Volume: theory against experiment

CePd3Ga8 (R-3m): calculated: r2SCAN meta-GGA 16.86 Å³/atom | lab: 17.00 Å³/atom (293 K, diffraction)
C6H4S4 (P21/c): calculated: PET-MAD-S 1.6+D3(BJ) (machine-learned potential) 13.24 Å³/atom; HSE06+D3 14.27 Å³/atom; r2SCAN+D3(BJ)-ATM 13.73 Å³/atom; HSE06+D3(BJ) 13.45 Å³/atom; r2SCAN+D3(BJ) 13.55 Å³/atom; r2SCAN+rVV10 13.47 Å³/atom; rVV10 13.57 Å³/atom | lab: 13.96 Å³/atom (150 K, diffraction)
(NH4)2CuBr4·2H2O (P42/mnm): calculated: r2SCAN+rVV10 12.04 Å³/atom | lab: 12.20 Å³/atom (diffraction)
L21 Ru2NbAl: calculated: DFT (PBEsol) 14.35 Å³/atom; DFT (PBE) 14.78 Å³/atom; DFT-LDA 14.09 Å³/atom; vdW-DF3-opt1 14.47 Å³/atom; PW91 14.78 Å³/atom; RPBE 15 Å³/atom; AM05 14.37 Å³/atom; HSE06 hybrid DFT 14.36 Å³/atom | lab: 14.43 Å³/atom (diffraction)
C10H7NO2 (P-1): calculated: r2SCAN+rVV10 9.54 Å³/atom | lab: 10.24 Å³/atom (193 K, diffraction)
K2UMoO6(IO3)2 (P21/c): calculated: r2SCAN meta-GGA 17.44 Å³/atom | lab: 17.19 Å³/atom (193 K, diffraction)
PrMgGa (P-62m): calculated: PET-OMat-S (machine-learned potential) 24.84 Å³/atom; DFT (PBEsol) 23.24 Å³/atom; r2SCAN meta-GGA 24.65 Å³/atom | lab: 24.39 Å³/atom (diffraction)
LaNiGa (P21/c): calculated: DFT (PBE) 20.92 Å³/atom; r2SCAN+rVV10 20.4 Å³/atom; r2SCAN meta-GGA 20.76 Å³/atom | lab: 20.64 Å³/atom (diffraction)
DyIrSi (Pnma): calculated: r2SCAN meta-GGA 17.78 Å³/atom | lab: 17.72 Å³/atom (diffraction)
CuFe2(P2O7)2 (P21/c): calculated: r2SCAN+U 12.78 Å³/atom | lab: 12.65 Å³/atom (298 K, diffraction)
Rb4PbBr6 (R-3c): calculated: r2SCAN+rVV10 37.38 Å³/atom | lab: 38.41 Å³/atom (diffraction)
rhombohedral perovskite BaCeO3: calculated: HSE06+D3 16.48 Å³/atom; r2SCAN+U 17.17 Å³/atom; r2SCANh 17.03 Å³/atom; MACE-MPA-0 (machine-learned potential) 17.52 Å³/atom; DFT (PBEsol) 16.77 Å³/atom; r2SCAN+rVV10 16.99 Å³/atom; DFT (PBE) 17.45 Å³/atom; r2SCAN meta-GGA 17.17 Å³/atom | lab: 17.32 Å³/atom (diffraction)
C3H8ON2F (P1): calculated: r2SCAN+rVV10 7.75 Å³/atom; HSE06+D3 8.02 Å³/atom | lab: 8.15 Å³/atom (293 K, diffraction)
lawsonite (CaAl2Si2O7(OH)2·H2O) (Cmcm): calculated: DFT (PBEsol) 8.87 Å³/atom; r2SCAN0 8.74 Å³/atom; DFT-LDA 8.57 Å³/atom; PBE0 8.9 Å³/atom; revPBE+D3 8.95 Å³/atom; AM05 8.95 Å³/atom; BEEF-vdW 9.24 Å³/atom; HSE06 hybrid DFT 8.91 Å³/atom | lab: 8.88 Å³/atom (295 K, diffraction); 8.90 Å³/atom (diffraction); 8.88 Å³/atom (295 K, diffraction); 8.89 Å³/atom (296 K, diffraction)
PbBiCu4FeS6 (Pmc21): calculated: r2SCAN meta-GGA 19.26 Å³/atom | lab: 19.46 Å³/atom (diffraction)
TiS3 (P21/m): calculated: PET-OMAD-S+D3(BJ) (machine-learned potential) 16.65 Å³/atom; DFT (PBEsol) 18.12 Å³/atom; DFT (PBE) 20.81 Å³/atom; HSE06 hybrid DFT 20.02 Å³/atom; r2SCAN meta-GGA 19.28 Å³/atom; PBE0 20.05 Å³/atom; HSE06+D3(BJ) 17.35 Å³/atom; PET-OMat-S+D3(BJ) (machine-learned potential) 17.62 Å³/atom | lab: 18.12 Å³/atom (293 K, diffraction)